Calculated properties

SnZrCo2 [P4/mmm, #123] / r²SCAN / formation energy -0.17 eV/atom
NiZnTe3O8 [C2, #5] / r²SCAN+rVV10 / density 5.76 g/cm³ / energy above competing phases 1 meV/atom / cohesive energy 4.08 eV/atom
Pt3Ti7 [C2/m, #12] / r²SCAN / net magnetic moment 0.00 μB/atom
Er5S7(001) surface [C2/m, #12] / r²SCAN / adsorption energy of whole H2 in r2SCAN -0.19 eV
AlCdSbTe [R3m, #160] / r²SCAN+rVV10 / density 4.96 g/cm³ / cohesive energy 2.77 eV/atom / states at Fermi level 0.141 per eV per atom
Be8NiGe3Si4P16 [I-4, #82] / r²SCAN / formation energy -0.34 eV/atom
L12 Rh3Sc / r²SCAN+rVV10 / formation energy -0.64 eV/atom; vs experimental value: formation enthalpy -206.8 kJ/mol (powder, direct synthesis calorimetry)
SnZnAsP [I212121, #24], point defect Zn_i / the study of a defect in HSE06 (with r²SCAN's lattice and size correction) / defect's donor level by HSE06, below the conduction-band bottom 0.04 eV / defect's deepest level by HSE06, from the nearer band edge 0.37 eV
LiAlCl4 [P-42c] / r²SCAN / theoretical least direct gap 6.54 eV
8H-SiC [P63mc], Cu on Si's site / the study of a defect (r²SCAN, against HSE06's band edges) / defect's formation energy in mid-gap, under the growth that favours it 4.65 eV
HoCuS2 [Pnma] / HSE / bulk modulus in HSE06 75 GPa / shear modulus in HSE06 33 GPa / Young's modulus in HSE06 86 GPa
CuAu-ordered GaInP2, start: r²SCAN, carriers: holes / G₀W₀@r²SCAN, with spin-orbit coupling where it matters, averaged at 300 K, over all directions / mean hole mass by G0W0 0.46 mₑ
Pd16CuSe31(100) surface [P1, #1] / r²SCAN (remark: perhaps lowered by a distortion) / surface energy 0.55 J/m2
ZnNi12Cr3(001) surface [P4/mmm, #123] / r²SCAN / surface energy 2.32 J/m2
In2Ti4ON [P-3m1, #164] / r²SCAN / net magnetic moment 0.00 μB/atom
Rh2Sr2Sb(11-2) surface [C2/c, #15] / r²SCAN / surface energy 0.86 J/m2
Nd2MgSnO6 [P21/c] / HSE (remark: 4f levels left out) / theoretical least direct gap 6.00 eV
Zr2ScSb(001) surface [I-4, #82] / r²SCAN / work function 3.54 eV
SnHgAg2Te3S [Cm, #8] / HSE / theoretical least direct gap 0.53 eV
Ti2HfN4 [Cmcm, #63] / r²SCAN / formation energy -1.75 eV/atom
Zn2CdMg2S5 [Cm, #8] / DD-r²SCANH with spin-orbit coupling / theoretical band gap 4.09 eV
Sc5NS4 [Immm] / r²SCAN+rVV10 / elongation of the equilibrium shape 1.04 / flatness of the equilibrium shape 1.012 / share of the equilibrium shape on its main form of face 64 % / mean surface energy of the equilibrium shape 0.80 J/m² / formation energy of a 5 nm particle -1.969 eV per atom / sphericity of the equilibrium shape 0.81
Sn7Ti8CuF48 [I4/mmm, #139] / PBE0 / formation energy -3.08 eV/atom
parkerite-type Bi2Rh3S2(010) surface / the study of adsorption in HSE06+D4 (starting from r²SCAN's structures) / adsorption energy of CO by HSE06+D4 -2.30 eV
InSbSi2Te6 [R3, #146], temperature: 300, doping: 20 / a constant relaxation time in r²SCAN with spin-orbit coupling / Seebeck coefficient with 10²⁰ electrons per cm³ at 300 K from the bands alone -140 μV/K / Seebeck coefficient with 10²⁰ holes per cm³ at 300 K from the bands alone 237 μV/K
AlIn4AgSe8 [P2, #3] / r²SCAN+rVV10 / formation energy -0.68 eV/atom
Sn2Al2Ca2O9 [Pbcn, #60] / r²SCAN / volume 12.3 Å³/atom; vs experimental value: volume 12.25 Å³/atom (293 K, diffraction)
IrSr2O5 [Pnma, #62] / r²SCAN+rVV10 / density 6.97 g/cm³ / energy above competing phases 4 meV/atom / cohesive energy 5.34 eV/atom
HfRaO3 [Pm-3m, #221] / r²SCAN / net magnetic moment 0.00 μB/atom
SnPd2Dy(110) surface [Fm-3m, #225] / RPBE / adsorption energy of O by RPBE -1.46 eV / adsorption energy of CO by RPBE -1.04 eV / adsorption energy of O less that of CO by RPBE -0.422 eV
Ir32In15AlB32 [C2/m] / r²SCAN / density 13.65 g/cm³ / energy above competing phases 23 meV/atom / cohesive energy 6.04 eV/atom / states at Fermi level 0.34 per eV per atom
Li6Mg [R-3] / r²SCAN+rVV10 / net magnetic moment 0.00 μB/atom